## Hf2PtS4Te2 (P3m1)
rev-vdW-DF2 results
DOS within ~0.2 eV of EF: 0.212 states/eV per atom

## WTl3O3F3 (R3, rhombohedral), at 8 GPa
HSE06 results
calculated smallest valence-to-conduction band gap at the same k-point: 3.995 eV
directional harmonic mean hole mass ⟨1/mh*⟩⁻¹: 1.636 m_0

## Ga3InB4Se8 (P3m1, trigonal)
MACE-MPA-0+D3(BJ) (machine-learned potential) results
volume: 21.1 A^3/atom

## Ag4Cu3Al (I4/mmm)
r²SCAN results
volume: 14.8 A^3/atom

## ScInGe2O7 (C2/m, monoclinic), C2 order with 67% unlike pairs
HSE06 results
calculated band gap: 4.81 eV

## W3Mo2N5 (Cm), +1% biaxial strain in the (001) plane
PET-OMat-S (machine-learned potential) results
volume: 10.4 A^3/atom

## KAsHf2O6 (Amm2, orthorhombic), at 6 GPa
PET-OMAD-S (machine-learned potential) results
volume: 13.2 A^3/atom

## Al2ZnO4 spinel (Fd-3m, cubic), +1.2% biaxial strain in the (111) plane
rigid-ion Morse (force field) results
volume: 9.5 A^3/atom
measured: unstrained Al2ZnO4 (Fd-3m): volume = 9.46 Å³/atom (diffraction)

## Si3C4 (C2/m, monoclinic)
GFN1-xTB (tight binding) results
volume: 10.5 A^3/atom

## TlAsH4 (C2, monoclinic)
GGA-PBEsol results
average distance from the Tl site to its 6 nearest neighbors: 2.667 Å

## Hg2Sn5Se3Te4 (Imm2, orthorhombic)
vdW-DF2 results
DOS within ~0.4 eV of EF: 0.367 states/eV per atom

## Mg2PbSe2Te (Immm, orthorhombic), +0.75% uniaxial strain along [001]
GGA-PBEsol results
average electron effective mass: 0.30 m_0

## Fe2CaC2 (I4/mmm, tetragonal)
r2SCAN-L results
volume: 11.8 A^3/atom

## Al3Pd5 (Cmmm, orthorhombic)
PET-OMat-S (machine-learned potential) results
ΔHf: -0.83 eV per atom

## rocksaline MoMgN2, +1% uniaxial strain along [11-20]
GLLB-SC results
directional harmonic mean hole mass ⟨1/mh*⟩⁻¹: 0.447 m_0

## CoNi5S8 (F-43m)
r²SCAN results
volume: 14.6 A^3/atom